Computed values

formula & space group & system & method & remark & result & expt. \\
\hline
Si4VW & C2/m, No. 12 & - & AM05 & - & computed band-gap energy 0.00 eV & - \\
Hf2N5Nb2W & Immm, No. 71 & - & LAK & - & computed band-gap energy 0.00 eV & - \\
normal spinel O4SnZn2 & - & - & PBE & - & formation energy -1.40 eV atom⁻¹ & - \\
cubic diamond (C) & - & -3% biaxial strain in the (001) plane & PBE+D3 & - & cell volume per atom 5.4 Å3/atom & unstrained C (Fd-3m): volume = 5.67 Å³/atom (313 K, diffraction) \\
MgPb3Se2Te2 & P3m1 & - & LDA & doubtful & electron effective mass 0.70 m_e & - \\
As2Cd2Sr & P-3m1, No. 164 & - & PBEsol+D3(BJ) & doubtful: the gap is so narrow that the bands may be crossed or inverted & computed band-gap energy 0.08 eV & - \\
Sb2STe2 & Cm & - & r2SCAN+D3(BJ) & - & formation energy -0.14 eV atom⁻¹ & - \\
SnWO5 & Pm & -3.6% uniaxial strain along [001] & PBE & - & cell parameter a 3.852 Å; length of lattice vector b 3.798 Å; unit cell dimension c 6.590 Å; crystal density 6.623 g/cm^3; average distance from each atom to its closest neighbor 1.906 Å; shortest W–neighbor distance in the first coordination shell 1.812 Å & - \\
Cl4Zr & P2/c, No. 13 & +1.2% uniaxial strain along [100] & PBE+D3(BJ) & - & first-shell Zr bond distance (max.) 2.677 Å; avg. transverse strain ε_T -0.338 % & - \\
HfO4Zr & I41/a, No. 88 & - & PBEsol & - & computed lowest direct band-gap energy E_dir 4.261 eV & - \\
Al3GaIn2P6 & P-4m2, No. 115 & -1% biaxial strain in the (110) plane & GFN1-xTB (tight binding) & - & energy difference ΔE with respect to the unstrained lattice 1.365 meV/atom; average in-plane stress (tensile positive) -0.975 GPa & - \\
GeSc2Te4 & - & 2D sheet & PBE & - & average distance from each atom to its closest neighbor 2.904 Å; out-of-plane distance between the outermost atoms 10.38 Å; cell parameter a 4.176 Å; mean bond length between the Sc site and its 6 nearest neighbours 2.964 Å & - \\